PET-OMAD-S (machine-learned potential) predicts that MgYAu2 (space group P4/mmm) has a volume of 19.9 Å³ per atom. Experiment gives C12H12N2Te2 (P-1) at ambient pressure a volume of 11.63 Å³/atom (93 K, diffraction). r²SCAN+D3(BJ) gives triclinic C₁₂H₁₂N₂Te₂ (space group P1̄) (P = 1.5 GPa) (remark: doubtful: the cell isn't fully relaxed) a volume of 10.2 Å³ per atom.